{"formula": "ordered W0.75Mo0.25Ge0.75Si1.25", "sg": "P4mm, tetragonal", "xc": "PET-OMAD-S (machine-learned potential)", "formation energy per atom [eV per atom]": -0.32}
{"formula": "AgCo9", "sg": "Amm2, orthorhombic", "xc": "EAM (force field)", "remark": "without LO-TO splitting", "highest optical phonon frequency at Γ [1/cm]": 303}
{"formula": "IrTiSr2S6", "sg": "I4/m, tetragonal", "xc": "PW91", "formation energy per atom [eV per atom]": -1.33}
{"formula": "FePt", "sg": "R-3m, rhombohedral", "case": "+1.5% shear strain between [0001] and [1-100]", "xc": "MEAM (force field)", "strain energy Es [meV atom⁻¹]": 0.572, "shear stress component [GPa]": 0.896}
{"formula": "ordered Cs0.5Rb0.5MgCl3", "sg": "P-6m2, hexagonal", "case": "-2% biaxial strain in the (0001) plane", "xc": "DFT (r2SCAN)", "theoretical minimum direct energy gap [eV]": 5.885}
{"formula": "Ge2STe", "sg": "P4/mmm", "xc": "SCAN", "theoretical bandgap energy [eV]": 0.00}
{"formula": "FeTeSe", "sg": "Pmn21, orthorhombic", "xc": "GW (G₀W₀@PBE)", "theoretical bandgap energy [eV]": 0.62}
{"formula": "WNbTa2C4", "sg": "P-6m2, hexagonal", "case": "-3% biaxial strain in the (0001) plane", "xc": "DFT (PBEsol)", "mean atomic volume [A^3/atom]": 10.5}
{"formula": "AgCuBr2", "sg": "P3m1", "case": "+1.5% biaxial strain in the (0001) plane", "xc": "optB88-vdW", "me* [m_e]": 0.18}
{"formula": "ordered Hf0.25Zr0.75N", "sg": "P4/mmm, tetragonal", "xc": "DFT-LDA", "N(EF) [states/eV per atom]": 0.313}
{"formula": "pyrochlore gadolinium titanate", "measured": "formation enthalpy = -3823 kJ/mol (high-temperature oxide melt solution calorimetry)", "xc": "PBE+U", "formation energy per atom [eV per atom]": -3.72}
{"formula": "hexagonal α-dialuminum trisulfide", "xc": "DFT (PBE)", "lowest ω_opt(Γ) (< 0 if imaginary) [1/cm]": 57.03, "relative permittivity εr (electronic contribution, averaged over directions)": 4.905}